Compound	Symmetry	Case	observed	Method	Result
Cr3GeC	Cmcm	no spin	-	r²SCAN	shear modulus 99 GPa; Young's modulus of elasticity 259 GPa
NdRu2Si2	I4/mmm, No. 139	-	-	PBE	shear modulus 80 GPa; Young's modulus of elasticity 201 GPa
KBOS	Ima2, No. 46	-	-	r2SCAN+rVV10	shear modulus 11 GPa; Young's modulus of elasticity 28 GPa
GdFeB4	Cmmm, No. 65	-	-	r²SCAN	shear modulus 181.8 GPa; Young's modulus of elasticity 415 GPa
V3Cr2C2H4	I4/mmm, No. 139	no spin	-	PBE	shear modulus 126 GPa; Young's modulus of elasticity 320 GPa
BaNdCr2O6	P4/mmm	-	-	PBE	shear modulus 103 GPa; Young's modulus of elasticity 258 GPa
UCo3	Pm-3m, No. 221	-	-	r²SCAN	shear modulus 89 GPa; Young's modulus of elasticity 230 GPa
C15 CeNi2	-	-	-	PBE	shear modulus 41.4 GPa; Young's modulus of elasticity 111 GPa
LiTi4O5	I4/m	-	-	r²SCAN	shear modulus 98 GPa; Young's modulus of elasticity 255 GPa
Nb2B3	Cmcm, No. 63	-	-	r²SCAN	shear modulus 220 GPa; Young's modulus of elasticity 527 GPa
Ni2BO4	Fd-3m, No. 227	-	-	r²SCAN	shear modulus 77 GPa; Young's modulus of elasticity 211 GPa
ScMnSi	P-62m, No. 189	-	-	r²SCAN	shear modulus 75 GPa; Young's modulus of elasticity 179 GPa
La2Os2Zn	Immm	-	-	r²SCAN	shear modulus 25 GPa; Young's modulus of elasticity 70 GPa
Eu2BeZnSi2	P-6m2, No. 187	-	-	r²SCAN	shear modulus 52.1 GPa; Young's modulus of elasticity 122 GPa
SrIrO3	R-3c	-	-	r²SCAN	shear modulus 64 GPa
Rb3K5Be8O12	R3, No. 146	-	-	r2SCAN+rVV10	shear modulus 17 GPa; Young's modulus of elasticity 47 GPa
KPd2AlO6	P-31m, No. 162	-	-	r2SCAN+rVV10	shear modulus 33 GPa; Young's modulus of elasticity 85 GPa
niobium(III) nitride (NbN)	P-62m, No. 189	-	NbN (hexagonal epsilon, P63/mmc): shear modulus = 201 GPa (ceramic, 300 K, ultrasonic measurements); NbN (ε, hexagonal, P63/mmc): Young's modulus = 483.4 GPa	r²SCAN	shear modulus 178 GPa; Young's modulus of elasticity 445 GPa
Ta2WCP	Cmcm	-	-	r²SCAN	shear modulus 86 GPa; Young's modulus of elasticity 233 GPa
UFe2P2	I4/mmm	no spin	-	r²SCAN	shear modulus 128 GPa; Young's modulus of elasticity 322 GPa
Re2B	P63/mmc, No. 194	-	-	r²SCAN	shear modulus 200 GPa; Young's modulus of elasticity 510 GPa
Ta2ReTc	Fm-3m	-	-	PBEsol	shear modulus 145 GPa; Young's modulus of elasticity 372 GPa
ZrB	R-3m	-	-	PBE	shear modulus 88.6 GPa; Young's modulus of elasticity 223 GPa
WRhB	Cmcm, No. 63	no spin	-	r²SCAN	shear modulus 140 GPa; Young's modulus of elasticity 365 GPa
CrVO3	R-3, No. 148	-	-	PBE	shear modulus 65 GPa; Young's modulus of elasticity 177 GPa
BaRh4B4	P42/n	-	-	PBE	shear modulus 76 GPa; Young's modulus of elasticity 200 GPa
EuIrSi	Pnma, No. 62	-	-	r²SCAN	shear modulus 52 GPa; Young's modulus of elasticity 136 GPa
Al3AsO6	P21/m, No. 11	-	-	r2SCAN+rVV10	shear modulus 90 GPa; Young's modulus of elasticity 222 GPa
chromium monoboride (CrB)	Cmcm, No. 63	-	-	r²SCAN	shear modulus 235 GPa; Young's modulus of elasticity 544 GPa
Y2CoAlO6	P21/c, No. 14	-	-	PBE	shear modulus 102 GPa; Young's modulus of elasticity 259 GPa
Ni2ZnSn	Fm-3m	-	-	r²SCAN	shear modulus 41 GPa; Young's modulus of elasticity 112 GPa
Be2GaPTe2	Imm2, No. 44	no spin	-	r²SCAN	shear modulus 46 GPa; Young's modulus of elasticity 112 GPa